monoclinic SnGeMnTe₄ in Cm
functional: rVV10
remark: doubtful: it includes the strain energy of another functional's geometry
ΔHf: -0.1 eV per atom

rhombohedral Ag₂InGaO₄ in R3̄m, m/n superlattice, m = 1, n = 1
functional: DFT-PBEsol
stiffness matrix element C44: 13.13 GPa
Voigt-Reuss-Hill Poisson ratio ν_VRH: 0.377

rhombohedral MgLa₂TiO₆ in R3̄
functional: DFT-r2SCAN
mass per unit volume: 6.098 g cm⁻³
mean nearest-neighbour (NN) spacing: 2.055 Å
lattice parameter along the a axis: 5.591 Å
c lattice constant: 13.46 Å
average distance from the Ti site to its 6 nearest neighbors: 1.955 Å

tetragonal Ba₂Y₂LiAg₃ in I4mm
functional: DFT-HSE06
computed electronic band gap: 0.0 eV

hexagonal CaZnSn in P6₃mc, at 1.5 GPa
functional: DFT-PBEsol
mean atomic volume: 22 Å³/atom
measured: CaZnSn (P63mc) at ambient pressure: volume 23.86 Å³/atom (diffraction)

rhombohedral NaLi₂Bi in R3m
functional: PET-OMat-S (machine-learned potential)
G_VRH: 11.51 GPa
VRH-averaged elastic modulus E: 27.58 GPa
stiffness matrix element C11: 53.73 GPa
stiffness matrix element C12: 10.05 GPa
stiffness matrix element C13: 2.08 GPa
stiffness matrix element C33: 19.83 GPa

pyrite-type silicon dioxide
functional: DFT-PBEsol
bulk modulus B0: 331 GPa
measured: SiO2 (amorphous, fused silica): bulk modulus 36.6 GPa

orthorhombic ZnSn₅ in Cmmm
functional: PET-OMat-S (machine-learned potential)
remark: doubtful: it relaxed to a cell whose proportions differ from the given one's by over 8%
mean atomic volume: 26 Å³/atom

tetragonal Mg₂HgO₃ in I4/mmm
functional: DFT-HSE06
remark: doubtful
computed lowest direct bandgap: 2.547 eV

tetragonal LaYCuZn in P4mm
functional: MACE-MPA-0 (machine-learned potential)
remark: without LO-TO splitting
maximum zone-center phonon frequency (no LO-TO splitting): 126 cm⁻¹

hexagonal CaCuSb in P6₃/mmc
functional: DFT-HSE06
remark: doubtful
computed lowest direct bandgap: 1.291 eV

Si3Sb4 in Fd-3m
functional: DFT-r2SCAN
ΔHf: 0.4 eV per atom

tetragonal TaAgNiCu in I4̄m2
functional: WC
DOS within ~0.2 eV of EF: 1.007 states/eV per atom
average vF: 1.929 10⁵ m/s

trigonal ScCo₂ZnGe₂ in P3̄m1
functional: DFT-PBEsol
ΔHf: -0.5 eV per atom

monoclinic Cu₂ZnSiS₃Se in Cm
functional: PET-MAD-S 1.6+D3(BJ) (machine-learned potential)
mean atomic volume: 18 Å³/atom

trigonal Sc₂AlN₃ in P3̄m1
functional: rev-vdW-DF2
mean atomic volume: 10 Å³/atom